Calculated properties

## orthorhombic KAuS2 [Cmcm]
HSE results
volume: 32.2 Å³ per atom

## monoclinic Sb2PTe3 [Cm]
r2SCAN+D3(BJ) results
volume: 30.2 Å³ per atom

## orthorhombic InRu2P [Cmcm]
GGA-PBEsol results
volume: 15.0 Å³ per atom

## orthorhombic In2ZnN [Cmcm]
PET-OMat-S (machine-learned potential) results
volume: 17.8 Å³ per atom

## trigonal GaInP2 [P3m1]
GFN1-xTB (tight binding) results
volume: 24.1 Å³ per atom

## cubic CrRu3 [Pm-3m], uniaxial [001] strain of +1.6%
vdW-DF-cx results
volume: 13.2 Å³ per atom

## rhombohedral LaNi12B6 [R-3m]
r²SCAN results
volume: 10.1 Å³ per atom
measured: LaNi12B6 (Cmc21): volume 10.37 Å³/atom (diffraction)

## monoclinic InBiO2 [C2/c]
MACE-MPA-0 (machine-learned potential) results
volume: 17.1 Å³ per atom

## Ta7NbC4 [Pm]
GGA-PBEsol results
volume: 13.6 Å³ per atom

## cubic RbKCdTe [F-43m]
HSE results
volume: 39.6 Å³ per atom

## Pb2CdSSe2 [I4mm]
r²SCAN results
volume: 26.6 Å³ per atom

## C14H4S12 [P-1], -2% biaxial strain in the (001) plane
r2SCAN+D3(BJ) results
volume: 14.8 Å³ per atom
measured: unstrained C14H4S12 (P-1): volume 15.67 Å³/atom (292 K, diffraction)

## orthorhombic V6Cr2Mo3In [Immm], at p = 6 GPa
CHGNet 0.3.0 (machine-learned potential) results
volume: 13.8 Å³ per atom

## rhombohedral PtAg [R-3m], at p = 2.5 GPa
r²SCAN results
volume: 15.8 Å³ per atom

## cubic Cs2BiF6 [Fm-3m]
GGA-PBEsol results
volume: 22.1 Å³ per atom

## hexagonal Kr [P63/mmc], at p = 4 GPa
DFT-LDA results
volume: 29.4 Å³ per atom